Calculated properties

NaLiTa2O6 in R32, +4.5% uniaxial strain along [1-100]
functional: PET-OMat-S (machine-learned potential)
volume: 11.9 Å³ per atom

FePd in Pm-3m
functional: GGA-PBEsol
remark: not the ground state
density of states within about 0.2 eV of the Fermi level: 1.441 states/eV per atom
mean Fermi velocity: 2.739 10⁵ m/s
spin polarisation near the Fermi level: -85.58 %
largest spin moment on one atom: 2.991 μB
measured: FePd (CuAu type, P4/mmm): ordered moment = 2.9 μB (for Fe, ordered state)

rock-salt ScBi in Fm-3m, -0.5% uniaxial strain along [111]
functional: GGA-PBEsol
density of states within about 0.2 eV of the Fermi level: 0.198 states/eV per atom
mean Fermi velocity: 6.488 10⁵ m/s
energy relative to the unstrained cell: 0.139 meV/atom
uniaxial stress, positive in tension: -0.307 GPa

ZrSe2 in P-3m1, +2% uniaxial strain along [1-100]
functional: GFN1-xTB (tight binding)
remark: doubtful: it relaxed to a cell whose proportions differ from the given one's by over 8%; without LO-TO splitting
top optical phonon: 183 cm⁻¹

Na4TeO5 in P-1, -3.6% biaxial strain in the (100) plane
functional: PBE0@PBE
theoretical band gap: 4.55 eV

TaMoCSn in Pmm2
functional: GGA-PBEsol
density: 9.593 g/cm³
mean distance to the nearest neighbour: 2.195 Å
lattice constant a: 3.023 Å
lattice constant b: 3.165 Å
lattice constant c: 7.375 Å
mean distance from the Ta site to its 4 nearest neighbours: 2.759 Å

NiGa2S4 in C2/m
functional: rev-vdW-DF2
theoretical band gap: 0.00 eV
measured: NiGa2S4 (P-3m1): band gap = 1.6 eV (0 K, indirect absorption edge against temperature)

KLaZrTiO6 in P2/m, at 4.5 GPa
functional: GGA-PBE
lattice constant a: 5.559 Å
lattice constant b: 4.041 Å
lattice constant c: 5.751 Å
density: 5.310 g/cm³
mean distance to the nearest neighbour: 2.114 Å
shortest distance from Zr to its first shell of neighbours: 2.020 Å

SnPtSe4, two-dimensional (2D) nanosheet, +1% biaxial strain in its plane
functional: WC
theoretical band gap: 0.87 eV

NaGaO2 in P63/mmc
functional: GGA-PBE
volume: 12.8 Å³ per atom
measured: NaGaO2 (Pna21): volume = 13.12 Å³/atom (diffraction)

NiCuZn2 in Pmmm, +2.4% biaxial strain in the (010) plane, other dimensions held
functional: vdW-DF-cx
density of states within about 0.2 eV of the Fermi level: 0.402 states/eV per atom
mean Fermi velocity: 6.732 10⁵ m/s
energy relative to the unstrained cell: 12.42 meV/atom
mean in-plane stress, positive in tension: 6.483 GPa

HfSi2C3 in Cmc21
functional: GGA-PBEsol
remark: without LO-TO splitting
top optical phonon: 845 cm⁻¹

wurtzite CdS in P63mc, +3% uniaxial strain along [11-20]
functional: MACE-MPA-0+D3(BJ) (machine-learned potential)
lowest optical phonon at the zone centre (negative if imaginary): 36.97 cm⁻¹

PbRu3O8 in Cmmm, -1.5% biaxial strain in the (001) plane
functional: SevenNet-0 (machine-learned potential)
volume: 11.6 Å³ per atom

Mn3FeCr2O8 in R-3m
functional: PBE+U
largest spin moment on one atom: 4.530 μB

Sr2MgWO6 in I4/m
functional: GGA-PBEsol
energy relative to the P4/mbm structure: -184.1 meV/atom

GaAl2P3 in P3m1
functional: GFN1-xTB (tight binding)
lowest optical phonon at the zone centre (negative if imaginary): 73.62 cm⁻¹

WGe2SiO8 in Immm, -2.4% biaxial strain in the (001) plane
functional: GGA-PBE
density of states within about 0.4 eV of the Fermi level: 0.234 states/eV per atom
energy relative to the unstrained cell: 21.23 meV/atom
mean in-plane stress, positive in tension: -14.56 GPa

KLaHf2Se6 in P4/mmm
functional: PET-OMAD-S (machine-learned potential)
volume: 27.4 Å³ per atom

Al4Se3S in P3m1, +0.8% biaxial strain in the (0001) plane
functional: PBEsol+D3(BJ)
energy relative to the unstrained cell: 1.108 meV/atom
mean in-plane stress, positive in tension: 0.940 GPa

low cristobalite (SiO2)
functional: rVV10
energy of formation: -2.88 eV per atom
measured: formation enthalpy = -907.8 kJ/mol (alpha cristobalite, 298 K)

Rb4Cd3MnF12 in R-3m
functional: r2SCAN meta-GGA
largest spin moment on one atom: 4.610 μB

Sc2In2AlBN6 in Cm
functional: GGA-PBE
mean distance from the B site to its 4 nearest neighbours: 1.639 Å

WSiC2 in P3m1
functional: PET-MAD-S 1.6 (machine-learned potential)
lowest optical phonon at the zone centre (negative if imaginary): 167.4 cm⁻¹